{"compound": "Mg5ZnO6", "space_group": "#12", "system": "+2.4% biaxial strain in the (001) plane", "method": "PBEsol", "average volume per atom [Å³ per atom]": 9.7}
{"compound": "Ga2Al2P3As", "space_group": "Amm2", "system": "+1.2% uniaxial strain along [010]", "method": "GLLB-SC", "calculated minimum vertical band gap [eV]": 2.311}
{"compound": "K3Cl2I", "space_group": "#187", "system": "at 4 GPa", "method": "PBE", "electron band mass [m_e]": 0.43}
{"compound": "YInN2", "space_group": "#164", "system": "at 2 GPa", "method": "PET-OMat-S (machine-learned potential)", "average volume per atom [Å³ per atom]": 13.7}
{"compound": "BaSr3", "space_group": "Fm-3m", "method": "PBEsol", "bulk modulus K [GPa]": 12}
{"compound": "SnGeSe2", "system": "two-dimensional (2D) nanosheet, +1.2% biaxial strain in its plane", "method": "PBE", "average nearest-neighbor distance ⟨dNN⟩ [Å]": 2.624, "height difference Δz between the highest and lowest atoms [Å]": 2.679, "minimum first-shell distance around Ge [Å]": 2.544, "maximum distance from Ge to its first-shell neighbors [Å]": 2.695}
{"compound": "Pt4Tl2Bi3Cl3", "system": "two-dimensional (2D) nanosheet", "method": "r²SCAN", "calculated VBM–CBM gap [eV]": 1.61}
{"compound": "In3GaSe3S", "space_group": "#156", "system": "-0.5% biaxial strain in the (0001) plane", "method": "PBE+D3(BJ)", "average volume per atom [Å³ per atom]": 27.3}
{"compound": "gallium(II) sulfide", "system": "two-dimensional (2D) nanosheet, +1.5% uniaxial strain in its plane, at right angles to a shortest lattice vector", "method": "HSE06@PBE", "EA [eV]": 3.51}
{"compound": "PbGeO2", "space_group": "#129", "method": "LDA", "average volume per atom [Å³ per atom]": 16.5}
{"compound": "alpha-cristobalite germanium dioxide", "space_group": "#92", "method": "HSEsol", "calculated minimum vertical band gap [eV]": 5.259, "expt.": "GeO2 (rutile, P42/mnm): band gap = 4.68 eV"}
{"compound": "MgZnSSe", "space_group": "#156", "system": "+1.2% biaxial strain in the (0001) plane", "method": "GLLB-SC", "hole effective mass (harmonic mean over directions) [m_e]": 0.408}
{"compound": "Y4Bi3Sb", "space_group": "#221", "system": "+4.5% shear strain between [110] and [001]", "method": "PBE", "shearing stress [GPa]": 0.788}
{"compound": "trirutile Al2TeO6", "method": "MACE-MPA-0 (machine-learned potential)", "remark": "without LO-TO splitting", "highest optical phonon frequency at Γ [cm-1]": 748}
{"compound": "ScAlN2", "space_group": "#166", "method": "PBE", "remark": "without LO-TO splitting", "highest optical phonon frequency at Γ [cm-1]": 668}
{"compound": "copper antimony disulfide", "space_group": "#62", "method": "LDA", "electron band mass [m_e]": 0.62}
{"compound": "LaCo5", "space_group": "#66", "method": "PBEsol", "density of states N(E) averaged over approximately EF ± 0.4 eV [states/eV per atom]": 1.298, "spin polarisation of the electronic states near the Fermi level [%]": -64.75, "maximum atom-resolved spin moment [Bohr magnetons]": 1.487, "expt.": "LaCo5 (P6/mmm): ordered moment = 1.76 μB (for Co, 293 K, time-of-flight neutron powder diffraction)"}
{"compound": "HfMoCN", "space_group": "#156", "system": "-3.6% biaxial strain in the (0001) plane", "method": "r²SCAN", "average volume per atom [Å³ per atom]": 11.1}
{"compound": "V3Fe3C", "space_group": "#227", "method": "PBE", "formation energy from the elements [eV/atom]": -0.24}
{"compound": "zirconium titanate", "space_group": "#119", "system": "+2.4% uniaxial strain along [110]", "method": "PET-OMAD-S (machine-learned potential)", "average volume per atom [Å³ per atom]": 12.8}
{"compound": "HfTi2Si2", "space_group": "#139", "system": "-2.4% biaxial strain in the (110) plane", "method": "PBE", "εzz (z normal to the (110) plane) [%]": 2.023}
{"compound": "SnSb2Te4", "system": "two-dimensional (2D) nanosheet, +1% biaxial strain in its plane", "method": "HSE06@PBE", "calculated minimum vertical band gap [eV]": 0.951}
{"compound": "Li2TaNbO6", "space_group": "#148", "method": "PBEsol", "calculated VBM–CBM gap [eV]": 2.72}
{"compound": "Ti3CN2", "space_group": "#164", "system": "+1% biaxial strain in the (11-20) plane", "method": "GFN1-xTB (tight binding)", "average volume per atom [Å³ per atom]": 9.5}
{"compound": "Zn2Cd2SSeTe2", "space_group": "#25", "method": "r²SCAN", "formation energy from the elements [eV/atom]": -0.65}
{"compound": "demicheleite-(Cl) (bismuth sulfochloride)", "system": "+3% uniaxial strain along [001]", "method": "HSE06@PBE", "calculated VBM–CBM gap [eV]": 2.49, "expt.": "unstrained BiSCl (Pnma): band gap = 1.89 eV (experimental value quoted from Springer Materials)"}
{"compound": "copper(I) bromide-IV", "system": "+2.25% biaxial strain in the (001) plane", "method": "PBE+D3(BJ)", "remark": "doubtful: the cell may not be fully relaxed", "strain-induced change in total energy [meV per atom]": 2.175, "mean in-plane stress (negative in compression) [GPa]": 1.135}
{"compound": "HfSSe", "system": "two-dimensional (2D) nanosheet, -1% biaxial strain in its plane", "method": "HSE06@PBE", "calculated VBM–CBM gap [eV]": 1.50}
{"compound": "In2GaAlO6", "space_group": "#8", "method": "MACE-MPA-0 (machine-learned potential)", "average volume per atom [Å³ per atom]": 12.5}
{"compound": "HfWTi2Si4", "space_group": "#6", "method": "PBEsol", "a [Å]": 4.993, "lattice parameter b [Å]": 3.684, "cell parameter along the c axis [Å]": 6.461, "ρ_calc [g/cm3]": 7.971, "average nearest-neighbor distance ⟨dNN⟩ [Å]": 2.481, "angle β between the conventional lattice vectors a and c [degrees]": 90.02}
{"compound": "TaWMoP3", "space_group": "#187", "method": "PBEsol", "formation energy from the elements [eV/atom]": -0.75}
{"compound": "Mg3Bi", "space_group": "Pm-3m", "method": "PBEsol", "average volume per atom [Å³ per atom]": 23.8}